Computed values

the (100) tetragonal AlZrTaO6 surface (space group P42nm) (4.7 Å slab) was studied in HSE, where its computed minimum direct band gap equals 5.420 eV.

Within HSE12, a nanosheet of triclinic YAsS4 (space group P-1) (1 ML) is found to have a computed VBM–CBM gap of 3.2 eV.

the (001) orthorhombic MgY2 surface (space group Cmcm) (10.8 Å slab) was studied in PET-OMAD-S (machine-learned potential), where its specific surface energy equals 0.9 J/m2.

Within PBEsol+DMFT, monoclinic Mo3Ti2S5Se5 (space group Cm) is found to have a largest screened d-shell local moment in the paramagnetic phase of 0.215 Bohr magnetons, a max. d-shell μ_inst of 1.790 Bohr magnetons and a ratio of the quasiparticle effective mass to the band mass of 1.135.

A nanosheet of monoclinic Mo3Re2S10 (space group Cm) (1 ML) was studied in HSE06+D3(BJ), where its computed minimum direct band gap equals 0.809 eV.

Within GGA-PBEsol, tetragonal HfNbTi3C5 (space group I4mm) is found to have a bulk modulus B0 of 271 GPa.

tetragonal Ti4WRu3 (space group P4/mmm) was studied in GGA-PBEsol, where its near-Fermi-level density of states (DOS, window half-width ≈ 0.2 eV) equals 0.542 states/eV per atom, its Voigt–Reuss–Hill shear modulus equals 101.9 GPa, its Hill-averaged Young's modulus equals 265.7 GPa, its C11 equals 390.8 GPa, its C12 equals 155.8 GPa and its C13 equals 139.6 GPa.

The (001) surface of Ru4Ni (space group Immm) (13.1 Å film) was studied in GGA-PBEsol, where its near-Fermi-level density of states (DOS, window half-width ≈ 0.2 eV) equals 1.119 states/eV per atom.

Within r²SCAN, monoclinic In3Ga3AsP5 (space group Pm) is found to have a formation energy from the elements of -0.3 eV per atom.

A neutral Ga-on-Sb antisite (site 3 of 3) in Ga5AlP3Sb3 (space group Pmm2) (24-atom cell, from the pure elements) was studied in MACE-MPA-0 (machine-learned potential), where its formation energy E_f equals 0.6 eV.

Within BEEF-vdW, the (110) tetragonal YTi2Co3 surface (space group P4/mmm) (6.3 Å slab) (remark: doubtful) is found to have a near-Fermi-level density of states (DOS, window half-width ≈ 0.2 eV) of 1.015 states/eV per atom.

The (010) surface of CaMn2Bi2 (space group P21/m) (4.0 Å film) was studied in PBEsol+DMFT (remark: not the ground state), where its largest screened d-shell local moment in the paramagnetic phase equals 3.959 Bohr magnetons and its max. d-shell μ_inst equals 4.038 Bohr magnetons.

Within HSE, a neutral O vacancy (site 2 of 5) in Fe2B2O5 (space group P-1) (36-atom cell, from the pure elements) (remark: doubtful: it includes the strain energy of another functional's geometry) is found to have a formation energy E_f of 5.1 eV.

Experimentally, undoped Mg2PN3 (Cmc21) has a band gap of 5.0 eV (powder, diffuse reflectance). Re substituting for Mg in Mg2PN3 (space group Cmc21) (1 in 16) was studied in HSE, where its computed widest band gap in the vicinity of the Fermi level equals 2.076 eV, its computed gap between the highest occupied and lowest unoccupied levels equals 2.076 eV and its M_tot per cell equals 3 Bohr magnetons.

Experimentally, bulk Nb3Rh (A15, Pm-3n) has a band gap of 0 eV (a metal, no gap). Within r²SCAN, the (110) surface of Nb3Rh (space group Fm-3m) (6.8 Å film) is found to have a computed VBM–CBM gap of 0.0 eV.

monoclinic Co4Pd2PtMn2 (space group C2/m) was studied in HISS (remark: doubtful: it includes the strain energy of another functional's geometry), where its energy relative to the composition-weighted average of Co4Pd3Mn2 and Co4Pt3Mn2 in their C2/m forms equals -1.960 meV/atom.

the (110) monoclinic BaAs3 surface (space group P21/c) (9.9 Å slab) was studied in r²SCAN, where its specific surface energy equals 0.4 J/m2.

Within rVV10, neutral tellurium on the tantalum site (next to 6 Se) in monoclinic Ta2W2Se7Te (space group Pm) (supercell size: 24 atoms, reference: pure elements) is found to have a formation energy E_f of 4.7 eV.

Neutral phosphorus on the gallium site (site 4 of 5) in monoclinic Ga5AlNP5 (space group Pm) (supercell size: 24 atoms, reference: pure elements) was studied in HSE (remark: doubtful: it includes the strain energy of another functional's geometry), where its formation energy E_f equals 2.8 eV.

orthorhombic RhNi3 (space group Pmmn) was studied in GGA-PBEsol, where its longitudinal wave velocity of the polycrystalline aggregate equals 5.860 km/s, its transverse wave speed cT in a polycrystalline solid equals 2.883 km/s and its elastic Debye temperature θD equals 429.1 K.

orthorhombic Ga2In2P3As (space group Cmm2) was studied in GGA-PBEsol, where its elastic Debye temperature θD equals 329.0 K.

Within GGA-PBEsol, the (100) surface of Ti6RhNi5 (space group C2/m) (19.1 Å film) is found to have a computed VBM–CBM gap of 0.0 eV.

Mn substituting for Fe in Sr3Fe3Si2SbO14 (space group P321) (1 in 6) was studied in r2SCAN+rVV10 (remark: not the ground state), where its energy of substitution equals -0.9 eV.

Within r²SCAN, a nickel substitutional on copper (8-fold site) in tetragonal Ag5Cu4 (space group I4/mmm) (doped with 6.25% nickel) is found to have a lattice parameter a of 2.861 Å, a lattice parameter c of 32.27 Å, a mean dopant-site bond length (CN = 8) of 2.445 Å and a relative change in volume per atom of -0.212 %.